rVV10 predicts that Ge6H16O4P2 (P-1, triclinic) (remark: without LO-TO splitting) has a highest phonon wavenumber at q = 0 (without LO–TO splitting) of 3135 cm⁻¹.

PBEsol gives V2NbCu3 (P4/mmm, tetragonal) (remark: without LO-TO splitting) a highest phonon wavenumber at q = 0 (without LO–TO splitting) of 274 cm⁻¹.

PET-OMat-S (machine-learned potential) gives Cd3PbS3Se (P4/mmm) (remark: without LO-TO splitting) a highest phonon wavenumber at q = 0 (without LO–TO splitting) of 193 cm⁻¹.

LDA gives CoTeBr (P3m1, trigonal) (remark: without LO-TO splitting) a highest phonon wavenumber at q = 0 (without LO–TO splitting) of 281 cm⁻¹.

PET-OMat-S (machine-learned potential) gives ScRuSn5 (P4/mmm, tetragonal) (remark: without LO-TO splitting) a highest phonon wavenumber at q = 0 (without LO–TO splitting) of 170 cm⁻¹.

As measured, CO2 (alpha-CO2 (cubic), Pa-3) has a highest zone-centre phonon of 2344 cm⁻¹ (film, 65 K, infrared transmission spectroscopy). LDA gives CO2 (carbon dioxide) (Cmce, orthorhombic) (P = 1 GPa) (remark: without LO-TO splitting) a highest phonon wavenumber at q = 0 (without LO–TO splitting) of 2396 cm⁻¹.

PET-MAD-S 1.6 (machine-learned potential) gives In2SnN (P63/mmc, hexagonal) (remark: without LO-TO splitting) a highest phonon wavenumber at q = 0 (without LO–TO splitting) of 250 cm⁻¹.

r²SCAN+D3(BJ) predicts that C8H12O4 (P-1, triclinic) (P = 4 GPa) (remark: without LO-TO splitting) has a highest phonon wavenumber at q = 0 (without LO–TO splitting) of 3614 cm⁻¹.

PBEsol gives InAlPBi (P3m1, trigonal) (remark: without LO-TO splitting) a highest phonon wavenumber at q = 0 (without LO–TO splitting) of 330 cm⁻¹.

SevenNet-0 (machine-learned potential) predicts that BaSiAs2O8 (C2/m, monoclinic) (remark: without LO-TO splitting) has a highest phonon wavenumber at q = 0 (without LO–TO splitting) of 926 cm⁻¹.

PBEsol gives LaGa2 (P6/mmm, hexagonal) (-3.6% isotropic strain within the (11-20) plane) (remark: without LO-TO splitting) a highest phonon wavenumber at q = 0 (without LO–TO splitting) of 269 cm⁻¹.

rVV10 predicts that C8H2I4O4 (C2/m) (remark: without LO-TO splitting) has a highest phonon wavenumber at q = 0 (without LO–TO splitting) of 2721 cm⁻¹.